[r²SCAN] rhombohedral AlTaCSi [R3m]: average volume per atom = 13.1 A^3/atom
[rev-vdW-DF2] cubic SrSnO3, -2% uniaxial strain parallel to [001]: average volume per atom = 13.8 A^3/atom; vs lab value: unstrained SrSnO3 (Pnma): volume = 13.07 Å³/atom (diffraction)